Calculated properties

## Hf3SnO8 in Pmm2, #25, +2% axial strain in the [100] direction
HSE06@PBE results
calculated E_gap: 4.13 eV

## Ir2PtNiSi4 in Pm
PBEsol results
mean density of states in a window of roughly ±0.2 eV centred on E_F: 0.195 states/eV per atom

## Li2HfMoO6 in R3, #146, biaxially strained by -1.6% in the (0001) plane
revPBE results
calculated E_gap: 2.95 eV

## Li16Sb2N8O in R-3, #148, under an applied pressure of 9 GPa
PET-OMat-S (machine-learned potential) results
mean atomic volume: 9.0 A^3/atom

## cubic GaSb, at the lattice parameters of GaBi
PBE results
remark: without LO-TO splitting
ω_max(Γ): 183 1/cm
expt.: GaSb (F-43m): highest zone-centre phonon = 226 cm⁻¹ (by Raman scattering, on a bulk sample)

## t-Te, biaxially strained by +3.6% in the (0001) plane
LDA results
E_strain: 8.972 meV per atom
mean in-plane stress (negative in compression): 1.354 GPa

## rock-salt MgO, biaxially strained by +0.8% in the (111) plane
PBE results
mean atomic volume: 9.7 A^3/atom
expt.: unstrained MgO (Fm-3m): volume = 9.35 Å³/atom (300 K, diffraction)

## Ga5N4As in R3m, #160
PET-OMat-S (machine-learned potential) results
second-order elastic constant C44: 56.19 GPa
Poisson's ratio (Hill): 0.282
empirically estimated Vickers hardness: 9.544 GPa
longitudinal wave velocity of the polycrystalline aggregate: 5.972 km s⁻¹
transverse elastic wave velocity in the polycrystal: 3.291 km s⁻¹
θ_D from elastic constants: 456.9 K

## CaCl2 in Fm-3m
HSE06+D3(BJ) results
calculated E_gap: 6.28 eV
expt.: CaCl2 (Pnnm): band gap = 10.5 eV (single crystal, XPS and quantum yield)

## SrTiSi2 in Pmc2_1, #26
PBEsol results
mean density of states in a window of roughly ±0.2 eV centred on E_F: 0.858 states/eV per atom

## GaAlNSb in Pmm2, #25
PBEsol results
remark: doubtful
mean density of states in a window of roughly ±0.2 eV centred on E_F: 0.299 states/eV per atom

## ordered Ni2In1.5Al1.5 in P2/m, #10
MACE-MPA-0 (machine-learned potential) results
K_0: 104 GPa

## AgFeO2 in R-3m, #166
PBEsol results
a: 2.820 angstrom
c lattice constant: 18.83 angstrom
density ρ: 7.515 g cm⁻³
mean nearest-neighbor separation: 1.968 angstrom
shortest Ag–X distance (X in the first shell): 2.140 angstrom
maximum distance from Ag to its first-shell neighbors: 2.140 angstrom
expt.: a = 3.039, c = 18.59 Å (diffraction), density = 6.39 g/cm³ (delafossite, single crystal, Berman balance in toluene)

## ThGeSe in I4/mmm, #139, +2.4% axial strain in the [100] direction
PBEsol results
remark: doubtful
mean density of states in a window of roughly ±0.2 eV centred on E_F: 0.199 states/eV per atom

## SnSi5C6 in Cm, #8, biaxially strained by -2.4% in the (001) plane
MACE-MPA-0 (machine-learned potential) results
E_strain: 16.69 meV per atom
mean in-plane stress (negative in compression): -10.01 GPa

## TiO2(B) in C2/m, +1.2% uniaxial strain along [010]
PBEsol results
CBM effective mass: 2.13 m_0
expt.: unstrained TiO2 (anatase, I41/amd): electron mass = 1 m_e (smallest effective mass, slightly oxygen-deficient)

## Li2HfN2 in P-3m1, #164
PBEsol results
mean atomic volume: 9.7 A^3/atom

## cubic perovskite SrTiO3, biaxially strained by +0.75% in the (111) plane
rigid-ion Morse (force field) results
mean atomic volume: 12.2 A^3/atom
expt.: unstrained SrTiO3 (Pm-3m): volume = 11.91 Å³/atom (diffraction)

## rutile HfO2
LDA results
remark: doubtful: it includes the strain energy of another functional's geometry
ΔE relative to Pbca: 69.83 meV per atom

## ordered In0.75Al0.25P0.5As0.5 in Fmm2, #42, ordered Amm2 structure with 50% unlike-atom pairs
PBEsol results
relative energy E_rel (reference: Pmm2 ordering): -5.415 meV per atom

## ordered Ba0.5Sr0.5TiO3 in P4/mmm, #123
PBEsol results
enthalpy of formation: -3.25 eV atom⁻¹

## ordered LuTa0.5Nb0.5O4 in C2, #5
PBEsol results
mean atomic volume: 11.7 A^3/atom

## IrPdNi2Si4 in Pm
PBEsol results
enthalpy of formation: -0.64 eV atom⁻¹

## Ta in Im-3m, #229
PBEsol results
K_0: 206 GPa
expt.: bulk modulus = 200 GPa

## Si3CSn2 in P3m1, #156
LDA results
mean atomic volume: 20.8 A^3/atom

## alpha-NaS in P-62m, #189
r²SCAN results
remark: doubtful: it includes the strain energy of another functional's geometry
enthalpy of formation: -1.02 eV atom⁻¹
expt.: formation enthalpy = -397.06 kJ/mol for Na2S2 (β, single crystal, 298.15 K)

## NiCuIn in P3m1
LDA results
a: 4.212 angstrom
c lattice constant: 5.227 angstrom
density ρ: 9.806 g cm⁻³
mean nearest-neighbor separation: 2.545 angstrom

## Pb2Zr2P3Cl3 in P-6m2, on the lattice of Pb2Ti2P3Cl3
WC results
mean density of states in a window of roughly ±0.2 eV centred on E_F: 0.395 states/eV per atom

## Co3NiSi4 in R3, #146
PBE results
a: 6.277 angstrom
c lattice constant: 7.727 angstrom
density ρ: 6.572 g cm⁻³
mean nearest-neighbor separation: 2.325 angstrom

## K3Au3Sb2 in R-3m
HSE06@PBE results
calculated E_gap: 1.48 eV

## RbAgMnO3 in Pna2_1, #33
PBE+U results
a: 7.024 angstrom
cell length b: 10.75 angstrom
c lattice constant: 5.394 angstrom

## RbLaHfZrO6 in Cm, +1.5% shear strain between [010] and [001]
PBE results
harmonic average of the effective mass of holes over crystal directions: 1.422 m_0
E_strain: 0.756 meV per atom
shear stress τ: 1.121 GPa